DFT results

compound & space group & case & functional & remark & result & experiment \\
\hline
orthorhombic CuNCO & Cmcm & - & rVV10 & - & hole eff. mass (directional harmonic avg.) 1.124 m₀; arithmetic mean of the Voigt and Reuss shear moduli 12.75 GPa; polycrystalline Young's modulus (Hill) 32.72 GPa; ν$_{H}$ 0.283 & - \\
monoclinic CsRbGaInO$_{4}$ & P2/m & - & r²SCAN+D3(BJ) & doubtful & hole eff. mass (directional harmonic avg.) 1.443 m₀ & - \\
tetragonal Hf$_{4}$PbGe & I422 & - & optB88-vdW & - & density of states N(E) averaged over approximately E$_{F}$ ± 0.2 eV 0.422 states/eV per atom & - \\
TeO3 & R-3c & +0.8% biaxial strain in the (10-10) plane & HSE06 & - & computed smallest direct gap 2.809 eV & - \\
rhombohedral Li$_{4}$BaAs$_{2}$ & R$\bar{3}$m & - & GW (G0W0@PBEsol) & - & computed smallest direct gap 1.781 eV & - \\
AlInGa2As3Sb & Amm2 & ε_biax = +1.5% in the (001) plane & r²SCAN+SOC & - & atomic volume 26.1 A^3/atom & - \\
tetragonal Ta$_{2}$VPt & P4/mmm & - & r2SCAN & - & density of states N(E) averaged over approximately E$_{F}$ ± 0.2 eV 0.874 states/eV per atom; average electron speed at the Fermi level 3.721 10⁵ m/s; orientationally averaged unscreened plasma frequency 4.980 eV; Drude ħω_p (ab-plane component) 5.185 eV; c-axis unscreened plasma energy 4.541 eV; directionally averaged resistivity–mean free path product 8.949 10⁻¹⁶ Ω m² & - \\
rhombohedral BaPdAlGa & R3m & - & PBEsol & - & c$_{13}$ 27.50 GPa; c$_{33}$ 74.33 GPa; c$_{44}$ 14.15 GPa; orientationally averaged unscreened plasma frequency 4.135 eV; Drude ħω_p (ab-plane component) 4.595 eV; directionally averaged resistivity–mean free path product 15.32 10⁻¹⁶ Ω m² & - \\
wurtzite InAs & - & - & GW (G0W0@HSE06) & - & computed bandgap 0.46 eV & InAs (wurtzite, P63mc): band gap 0.48 eV (nanostructure, 10 K, polarized photocurrent spectroscopy) \\
tetragonal MgCuZn$_{2}$ & I4/mmm & - & LDA & - & density of states N(E) averaged over approximately E$_{F}$ ± 0.2 eV 0.244 states/eV per atom; average electron speed at the Fermi level 10.25 10⁵ m/s & - \\
trigonal PbTiTeO$_{6}$ & P312 & - & PBEsol & - & E$_{f}$ -1.82 eV per atom & - \\
monoclinic MgPb$_{3}$S$_{4}$ & C2/m & - & PBEsol & without LO-TO splitting & highest-frequency Γ mode without LO–TO splitting 252 1/cm & - \\
triclinic ordered Sn$_{0.625}$Ge$_{0.375}$ & P1 & - & HSE06 & - & E$_{f}$ 0.16 eV per atom & - \\
trigonal Nb$_{2}$PtS$_{4}$Se$_{2}$ & P3m1 & - & GFN1-xTB (tight binding) & - & atomic volume 16.4 A^3/atom & - \\
CaMg5N4 & C2 & - & HLE16 & - & computed bandgap 1.73 eV & - \\
Nb8AsP7 & Cmm2 & at 3 GPa & r2SCAN & - & maximum first-shell bond length around phosphorus 2.553 Å; relative volume change -1.524 % & - \\
In3Al2P5 & I-4m2 & - & PET-OMAD-S (machine-learned potential) & - & arithmetic mean of the Voigt and Reuss shear moduli 34.37 GPa; polycrystalline Young's modulus (Hill) 88.96 GPa; c$_{11}$ 126.1 GPa; c$_{12}$ 34.06 GPa; c$_{13}$ 56.84 GPa; c$_{33}$ 101.2 GPa & - \\
monoclinic Al$_{3}$Ga$_{2}$Sb$_{2}$As$_{3}$ & Cm & -0.5% biaxial strain parallel to (001) & PET-OMAD-S (machine-learned potential) & - & ΔE vs. the undeformed cell 0.392 meV/atom; mean in-plane stress σ$_{∥}$ (positive = tensile) -0.518 GPa & - \\
BeCdGe2Bi4 & I-4 & - & r2SCAN & - & lowest q = 0 optical phonon frequency ν$_{opt}$ (minus sign if imaginary) 32.71 1/cm & - \\
SrCaPtAu & C2 & - & r²SCAN+D3(BJ) & - & atomic volume 25.3 A^3/atom & - \\
rhombohedral InSb$_{3}$SeTe$_{5}$ & R3m & - & r²SCAN+D3(BJ) & - & computed smallest direct gap 0.346 eV & - \\
orthorhombic Al$_{5}$Ge & Cmmm & - & r2SCAN & - & electron-phonon coupling parameter 0.708; electron mean free path (EMFP) at 300 K 11.16 nm & - \\
monoclinic Hf$_{2}$ZrTiS$_{4}$Se$_{4}$ & C2/m & - & HISS & - & computed bandgap 1.25 eV & - \\
Cd2LaS3 & P-3m1 & - & PBEsol & - & B$_{0}$ 66 GPa & - \\